Q: What does PBE+D3(BJ) give for AsP2 (P21/m)?
A: The volume is 17.4 Å³ per atom.

Q: What does MACE-MPA-0 (machine-learned potential) give for Si5CGe4 (Imm2) (+1.5% biaxial strain in the (001) plane)?
A: The volume is 19.5 Å³ per atom.

Task: estimate the PET-OMat-S (machine-learned potential) result for ScAlAs2 (P3m1) (at 4 GPa).
Answer: volume 24.6 Å³ per atom

Q: What does DFT-LDA give for MgBe2P2 (P-3m1) (-1.6% uniaxial strain along [11-20])?
A: The volume is 13.6 Å³ per atom.

Q: What does DFT-LDA give for BaTiO3 (Amm2) (+0.75% uniaxial strain along [001])?
A: The volume is 12.4 Å³ per atom.
When unstrained BaTiO3 (Amm2) is measured, the volume is 12.87 Å³/atom (diffraction).

Task: estimate the DFT (PBE) result for Ta3Nb3As2P4 (Cm) ((001) plane strained biaxially by -2%).
Answer: volume 16.1 Å³ per atom

Q: What does EAM (force field) give for Fe3CoPdNi7 (Pmm2) ((001) plane strained biaxially by -0.75%)?
A: The volume is 11.5 Å³ per atom.

Q: What does DFT (PBEsol) give for tetragonal Zn3P2 ((001) plane strained biaxially by +2%)?
A: The volume is 18.2 Å³ per atom.
In the lab, unstrained Zn3P2 (P42/nmc) shows a volume of 18.59 Å³/atom (diffraction).

Q: What does r2SCAN meta-GGA give for Ca6AgIn (P-6m2)?
A: The volume is 32.7 Å³ per atom.

Q: What does Tersoff (force field) give for ordered Ge0.9Si0.1 (R3m) ((0001) plane strained biaxially by +2.4%)?
A: The volume is 23.2 Å³ per atom.

Task: estimate the EAM (force field) result for CsCl-type MgAu.
Answer: volume 19.1 Å³ per atom
When it is measured, the volume is 17.48 Å³/atom (diffraction).

Q: What does DFT (PBE) give for Ca2TiSnO6 (P4/mmm)?
A: The volume is 12.5 Å³ per atom.

Task: estimate the AM05 result for ZrWMo2N4 (P2/m) (at 3 GPa).
Answer: volume 10.2 Å³ per atom

Task: estimate the DFT (PBEsol) result for In2S3 (R-3c) ((11-20) plane strained biaxially by +3%).
Answer: volume 22.5 Å³ per atom
Experimentally, unstrained In2S3 (R-3c) has a volume of 21.83 Å³/atom (diffraction).

Q: What does DFT (PBE) give for TiSiC2 (R3m)?
A: The volume is 11.9 Å³ per atom.

Q: What does PET-OMat-S+D3(BJ) (machine-learned potential) give for In2Al3As5 (R3m) (-3% biaxial strain in the (0001) plane)?
A: The volume is 23.9 Å³ per atom.

Task: estimate the DFT (PBEsol) result for CdZnO2 (R3m) (+2% uniaxial strain along [0001]).
Answer: volume 13.8 Å³ per atom

Task: estimate the PET-OMat-S (machine-learned potential) result for In3Al2NP4 (R3m).
Answer: volume 22.0 Å³ per atom

Q: What does PBE+D3(BJ) give for As2ScB3N6 (P3m1) (at 8 GPa)?
A: The volume is 9.9 Å³ per atom.

Task: estimate the DFT-LDA result for GeSb (P4/mmm).
Answer: volume 24.0 Å³ per atom

Task: estimate the DFT (PBEsol) result for Cs2AgLaCl6 (Fm-3m).
Answer: volume 31.6 Å³ per atom

Q: What does PBE+D3(BJ) give for CdHgI4 (P-4m2)?
A: The volume is 40.3 Å³ per atom.

Task: estimate the PET-OMAD-S (machine-learned potential) result for Na2BaMgPNO8 (P3) (+3.6% uniaxial strain along [11-20]).
Answer: volume 12.0 Å³ per atom

Q: What does EAM (force field) give for CoAu2Ag (Pmm2) ((001) plane strained biaxially by +0.5%)?
A: The volume is 15.6 Å³ per atom.